Simulation summary

Task: estimate the HSE result for a neutral Ru-on-Li antisite in LiCa2RuO6 (P21/c) (40-atom cell).
Answer: DOS within ~0.4 eV of EF 0.008 states/eV per atom, total magnetic moment per cell 11 Bohr magnetons and max. atomic spin moment ms 1.756 Bohr magnetons

Task: estimate the HISS result for Si_Ge in rhombohedral Y₂Rh₃Ge (yttrium rhodium germanide) (R3̄m) (substituted fraction x = 1/4).
Answer: DOS within ~0.4 eV of EF 0.375 states/eV per atom

Experiment gives In2Ge2O7 (C2/m) a band gap of 4.43 eV.
Task: estimate the ωB97X result for thortveitite-type In2Ge2O7 (C2/m).
Answer: calculated width of the largest electronic gap close to EF 8.724 eV and calculated energy gap between occupied and unoccupied states 8.724 eV

Experimentally, MoGe2 (Pnma) has a volume of 15.65 Å³/atom (diffraction).
Task: estimate the GGA-PBEsol result for beta-MoGe₂.
Answer: atomic volume 14.8 Å3/atom